Calculated properties

| Crystal | Space group | Functional | Compression modulus [GPa] | experimental value |
|---|---|---|---|---|
| LiAl2AsS2 | I-4m2, no. 119 | r2SCAN+rVV10 | 58 | - |
| K$_{2}$GeF$_{6}$ | P$\bar{3}$m1 | r2SCAN+rVV10 | 39 | - |
| NiRaO$_{3}$ | P6$_{3}$/mmc | r2SCAN+U | 95 | - |
| Ba2NdAg2 | P4/mbm | DFT (PBEsol) | 31 | - |
| OsCa$_{15}$O$_{16}$ | Im$\bar{3}$m | r2SCAN meta-GGA | 124 | - |
| Ti$_{3}$Sr$_{4}$GeO$_{12}$ | Im$\bar{3}$m | r2SCAN meta-GGA | 191 | - |
| Th2S3-type Ti$_{2}$O$_{3}$ | - | r2SCAN+U | 209 | bulk modulus = 296 GPa (powder, synchrotron X-ray diffraction in a diamond anvil cell) |
| RhPtLiO$_{4}$ | P2/m | r2SCAN meta-GGA | 70 | - |
| TaCo$_{24}$Se$_{50}$ | C2/m | r2SCAN+rVV10 | 63 | - |
| half-Heusler NiZrSb | - | r2SCAN meta-GGA | 133 | - |
| Mo$_{9}$O$_{23}$F$_{8}$ | Pc | r2SCAN+U+rVV10 | 40 | - |
| WTl$_{2}$O$_{6}$ | Pbcn | r2SCAN meta-GGA | 90 | - |
| AlAsI$_{4}$Br$_{2}$ | P$\bar{1}$ | r2SCAN+rVV10 | 11 | - |
| AlCuBa | P2$_{1}$3 | r2SCAN meta-GGA | 43 | - |
| TcBa$_{4}$O$_{6}$ | P4/mmm | r2SCAN meta-GGA | 100 | - |
| Mg$_{2}$GeTe$_{4}$ | Fd$\bar{3}$m | r2SCAN+rVV10 | 46 | - |